Calculated properties

compound  space group  system  observed  functional  calculated band gap [eV]
BiTeBr  P3m1  -  band gap = 0.6 eV (polar trigonal layered, optical spectroscopy)  DFT-HSE06  1.7
Ca<sub>3</sub>Au<sub>4</sub>Ga<sub>4</sub>  Immm  -  -  DFT-r2SCAN  0.0
Y<sub>2</sub>Mo<sub>2</sub>O<sub>5</sub>  P4<sub>2</sub>/m  -  -  r²SCAN+U  1.9
Li2AgVS4  P-42m  -  -  GW (G₀W₀@r²SCAN)  3.0
TlV<sub>3</sub>O<sub>6</sub>(SeO<sub>3</sub>)<sub>2</sub>  P6<sub>3</sub>  -  -  DFT-HSE06  4.0
ScTaFe<sub>4</sub>  F-43m  -  -  DFT-PBE  0.0
KCuTiSe3  Cmc21  -  -  DFT-HSE06  1.2
AgBI<sub>4</sub>  P-42c  -  -  r²SCAN+rVV10  2.3
Sr<sub>2</sub>Pt<sub>2</sub>Cd  Immm  -  -  DFT-r2SCAN  0.0
ferroelectric NaNO<sub>2</sub>  -  -  optical gap = 3.22 eV (77 K, optical absorption onset)  DD-r²SCANH  7.9
lithium niobite (LiNbO<sub>2</sub>)  -  -  -  r²SCANh  2.4
La2TaSbO8  C2  -  -  DFT-PBEsol  2.6
Pt<sub>6</sub>Sn<sub>2</sub>Si  P-62m  -  -  DFT-r2SCAN  0.0
LiAgF<sub>4</sub>  C2/m  -  -  DFT-r2SCAN  1.8
PN<sub>3</sub>S<sub>2</sub>Cl<sub>2</sub>F<sub>2</sub>  P1  -  -  r²SCAN+D4  3.0
RbXeF<sub>5</sub>  Imm2  -  -  DFT-r2SCAN  4.1
stannite-type Cu<sub>2</sub>ZnGeTe<sub>4</sub>  -  -  -  DFT-HSE06  0.5
CsGeBr3  Pmn21  -  -  DFT-HSE06  4.2
AgBe2(BO3)F2  R32  -  -  DFT-HSE06  4.7
Bi<sub>2</sub>TeI  R-3m  -  -  DFT-HSE06  0.2
Zr<sub>2</sub>TiBi<sub>3</sub>  P6<sub>3</sub>/mmc  -  -  DFT-HSE06  0.0
K<sub>4</sub>MnN<sub>3</sub>  P-31m  -  -  DFT-r2SCAN  0.0
CsLuCd<sub>3</sub>Te<sub>5</sub>  R3m  -  -  DFT-r2SCAN  1.6
CsTlTiO<sub>3</sub>  P2<sub>1</sub>/m  -  -  HSEsol  3.8
Tl<sub>2</sub>ZnGeTe<sub>4</sub>  I-42m  -  -  r²SCAN+rVV10  0.5
Cs<sub>2</sub>BaEuCl<sub>6</sub>  R3  -  -  DFT-PBE  0.8
Mo<sub>2</sub>N  Pnnm  -  Mo2N (phase not stated): band gap = 0 eV (a metal, no gap)  DFT-PBE  0.0
CsKNaSb  P-3m1  -  -  HSEsol  1.0
AgCoCl<sub>4</sub>  P-1  -  -  r²SCAN+rVV10  1.3
Li<sub>2</sub>ZnSiS<sub>4</sub>  I-4  -  Li2ZnSiS4 (orthorhombic): band gap = 3.9 eV  r²SCAN+rVV10  3.7
ScNiB  Cmcm  NM calculation  -  DFT-r2SCAN  0.0
NiAs-type FeSe  -  -  -  r²SCAN+rVV10  0.0